First-principles data

| Compound | Symmetry | System | Theory | Remark | Result | measured |
|---|---|---|---|---|---|---|
| In₂HfCl₆ | P3̄m1 | - | DD-r²SCANH with spin-orbit coupling | - | calculated band gap 4.72 eV | - |
| SrGa₂S₄ | Cccm | temperature: 300 | Boltzmann equation in PET-MAD, on a structure that the potential relaxed and DFT didn't | - | coherence (tunnelling) conductivity normalised to total κL at 300 K (BTE, MLIP force constants) 5 %; relative weight of the four-phonon channel in the scattering of phonons that carry heat, from MLIP-based Boltzmann transport at 300 K 7 %; phonon mean free path at 50% cumulative lattice thermal conductivity at 300 K (BTE, machine-learning potential) 26.3 nm | - |
| CdI₂ | Pmma | - | optB86b-vdW | - | V/N 36.4 Å³/atom | CdI2 (P3m1): volume = 35.47 Å³/atom (diffraction) |
| PrPd₂Hg₄Tl₃ | I4̄m2 | - | r²SCAN+rVV10 | - | formation enthalpy -0.28 eV atom⁻¹ | - |
| LiYCu2Ga2 | Cmmm | - | r²SCAN | - | V/N 15.8 Å³/atom | - |
| PbSbTe₂ | R3̄m | - | r²SCAN | - | formation enthalpy -0.14 eV atom⁻¹ | - |
| Rb₂TeO₃ | P3̄ | - | r²SCAN | - | V/N 22.9 Å³/atom | Rb2TeO3 (C2/m): volume = 22.73 Å³/atom (diffraction) |
| δ′-Ti₂N | - | - | PBEsol | - | λ × mean-squared phonon energy 397 meV²; ω_log 27.4 meV | - |
| PtBeGe | F4̄3m | - | PBE | - | calculated band gap 0.00 eV | - |
| LaIr₃B₂ | P6/mmm | - | r²SCAN+rVV10 | - | largest principal value of ωp 4.71 eV; ratio of the highest to the intermediate plasma energy ħω_p 1.4 | - |
| ScPS₄ | P1̄ | - | r²SCAN+D4 | - | formation enthalpy -1.10 eV atom⁻¹ | - |
| MoO₃·2H₂O | P2₁ | - | r²SCAN+rVV10 | - | formation enthalpy -1.46 eV atom⁻¹ | H2MoO4(H2O) (P21/c): formation enthalpy = -1360 kJ/mol (298 K, yellow form) |
| Y(CO3)(OH) | Amm2 | - | r²SCAN | - | magnetic moment per atom 0.00 μB/atom | - |
| GeSiAsH | Pnma | - | r²SCAN+D4 | - | magnetic moment per atom 0.00 μB/atom | - |
| LiPbInSe3 | Cmcm | - | r²SCAN, of the electrons alone, at long wavelengths | - | birefringence 0.133; real part of the refractive index 3.311 | - |
| LiYRh₄ | F4̄3m | - | r²SCAN | the magnetic order is undecided | maximum atomic magnetic moment μ_max 0.13 μ_B; spontaneous magnetization 0.06 T; unsigned degree of spin polarisation at EF 20 %; E(lowest non-FM order) − E(FM) 2 meV per magnetic atom | - |
| CaGaSn | P6₃/mmc | - | PBEsol | - | formation enthalpy -0.55 eV atom⁻¹ | - |
| Th2Re2Si2C | C2/m | - | r²SCAN, from the optical spectrum | - | Drude plasma energy ħω_p 1.73 eV | - |
| La₂NiGe | Amm2 | - | r²SCAN | - | ρ 6.69 g/cm³; E_coh per atom 4.71 eV atom⁻¹; total density of states (TDOS) at EF 0.54 per eV per atom | - |
| BaCuP | P6₃/mmc | - | phonons alone in PBEsol, at 300 K | - | electron λ_mfp(300 K) 12.1 nm | - |
| CaUO4 | R-3m | - | r²SCAN | - | ρ 7.44 g/cm³; energy above the lowest-energy combination of other phases -122 meV atom⁻¹; E_coh per atom 6.63 eV atom⁻¹ | density = 7.45 g/cm³ |
| MgMn3S4 | Pm-3m | - | r²SCAN | - | conduction-band density of states effective mass 3.08 m_e; electron effective mass in the lightest direction 1.68 m_e; effective electron mass mn* in the direction of largest mass 1.68 m_e; vertical energy gap from the conduction band edge to the next band up 0.00 eV; m*_DOS,h 1.17 m_e; effective hole mass mh* along the direction of smallest mass 0.55 m_e | - |
| HgZn(AsO4)(OH) | Pnma | - | r²SCAN+rVV10 | - | magnetic moment per atom 0.00 μB/atom | - |
| ordered Zr₀.₇₅Ti₀.₂₅O₂ | P1 | - | r²SCAN | - | magnetic moment per atom 0.00 μB/atom | - |